Simulation summary

1. Mo2B [I4/m]: r²SCAN electron-phonon resistivity at 300 K 31 μΩ-cm; vs lab value: Mo2B (CuAl2 type, I4/mcm): resistivity = 40 μΩ cm
2. VB3 [R-3m, rhombohedral]: r²SCAN electron-phonon resistivity at 300 K 36 μΩ-cm
3. Hf2Ti4Os5Hg [P4/mmm, tetragonal]: r²SCAN electron-phonon resistivity at 300 K 33 μΩ-cm
4. LiPd2Cu2 [R-3m, rhombohedral]: r²SCAN electron-phonon resistivity at 300 K 4 μΩ-cm
5. Ti2VB3 [Cmcm, orthorhombic]: r²SCAN electron-phonon resistivity at 300 K 18 μΩ-cm
6. DyBi [Fm-3m]: r²SCAN electron-phonon resistivity at 300 K 25 μΩ-cm; vs lab value: resistivity = 40.2 μΩ cm (single crystal, 300 K, four-probe ac)
7. ZrBeBC [P-3m1, trigonal]: r²SCAN electron-phonon resistivity at 300 K 31 μΩ-cm
8. NaY6Bi2MgTe6 [P3m1, trigonal]: r²SCAN electron-phonon resistivity at 300 K 70 μΩ-cm
9. MgNi3B2 [P6222, hexagonal]: r²SCAN electron-phonon resistivity at 300 K 34 μΩ-cm
10. Sc3Ti4Ge2N10 [P-3m1, trigonal]: GGA-PBEsol electron-phonon resistivity at 300 K 35 μΩ-cm
11. Hf2BeC2 [R3m, rhombohedral]: r²SCAN electron-phonon resistivity at 300 K 12 μΩ-cm
12. SrCuAl3 [I4mm, tetragonal]: GGA-PBEsol electron-phonon resistivity at 300 K 11 μΩ-cm
13. LiCo3Ni4Si14 [R3, rhombohedral]: GGA-PBEsol electron-phonon resistivity at 300 K 8 μΩ-cm
14. PdAs3 [Im-3]: r²SCAN electron-phonon resistivity at 300 K 63 μΩ-cm
15. GaSn9 [I-4, tetragonal]: r²SCAN electron-phonon resistivity at 300 K 30 μΩ-cm
16. YCuSn [P63mc, hexagonal]: r²SCAN electron-phonon resistivity at 300 K 25 μΩ-cm
17. Zr4B6S [P-6m2, hexagonal]: r²SCAN electron-phonon resistivity at 300 K 10 μΩ-cm
18. Hf5O2N5 [C2/m, monoclinic]: r²SCAN electron-phonon resistivity at 300 K 50 μΩ-cm
19. Ti4B4CN [R-3m, rhombohedral]: r²SCAN electron-phonon resistivity at 300 K 18 μΩ-cm
20. Dy2RhAg [Fm-3m, cubic]: r²SCAN electron-phonon resistivity at 300 K 15 μΩ-cm
21. MgHf3B8 [P6/mmm, hexagonal]: r²SCAN electron-phonon resistivity at 300 K 7 μΩ-cm
22. TlHf3S6 [P-3m1, trigonal]: r²SCAN electron-phonon resistivity at 300 K 156 μΩ-cm
23. YB2C2 [I4/mcm, tetragonal]: GGA-PBEsol electron-phonon resistivity at 300 K 13 μΩ-cm
24. SrCaPt2Cd [Pnma, orthorhombic]: r²SCAN electron-phonon resistivity at 300 K 36 μΩ-cm
25. LuNi2CuZn2 [Cmmm, orthorhombic]: GGA-PBEsol electron-phonon resistivity at 300 K 9 μΩ-cm
26. Ti4NbN4 [I4/m, tetragonal]: r²SCAN electron-phonon resistivity at 300 K 39 μΩ-cm
27. ZnSc6N4 [I4/mmm]: r²SCAN electron-phonon resistivity at 300 K 31 μΩ-cm
28. Na2Au [Fm-3m, cubic]: r²SCAN electron-phonon resistivity at 300 K 44 μΩ-cm
29. Tb2MgGe2H [P4/mbm]: r²SCAN electron-phonon resistivity at 300 K 50 μΩ-cm
30. β1-NiZn [P4/mmm, tetragonal]: r²SCAN electron-phonon resistivity at 300 K 4 μΩ-cm
31. Sc4Mg9N3 [R-3m, rhombohedral]: r²SCAN electron-phonon resistivity at 300 K 14 μΩ-cm
32. Ir3Bi2S2 [R-3m, rhombohedral]: GGA-PBEsol electron-phonon resistivity at 300 K 31 μΩ-cm